LiBaP (P-6m2) | LAK | net magnetization: 0.0 μB/atom
Cu4SiAs2P6 (C2/c) | HSE06 | calculated smallest direct gap: 1.80 eV | ρ: 4.55 g/cm³ | E_hull (compound itself excluded from the hull): 26 meV/atom
Na2InGa (F-43m) | r²SCAN | average volume per atom: 22 A^3/atom
NiZnGe (F-43m), compare: mixture | RPBE | RPBE equilibrium volume: 15.64 A^3/atom | E_form (GGA-RPBE): -0.153 eV per atom
double perovskite Ba2NiOsO6 | r2SCAN+U | net magnetization: 0.4 μB/atom; vs lab value: Ba2NiOsO6 (P-3m1): saturation moment per atom 0.071 μB (powder, 5 K, SQUID isothermal magnetization)
ThUOs2 (R-3m) | PBE | ρ: 15.77 g/cm³ | E_hull (compound itself excluded from the hull): 8 meV/atom | cohesion energy: 7.53 eV per atom | electronic DOS g(EF): 0.66 per eV per atom
LiCrSe2 (Cmmm) | r²SCAN | maximum local magnetic moment: 2.98 μ_B | μ0M: 0.47 T | magnitude of the spin polarisation of the Fermi-level density of states: 99 % | energy of the lowest non-ferromagnetic order relative to the ferromagnetic state: 4.3 meV per magnetic atom
GdAg3 (I4/mmm) | r²SCAN | average volume per atom: 21 A^3/atom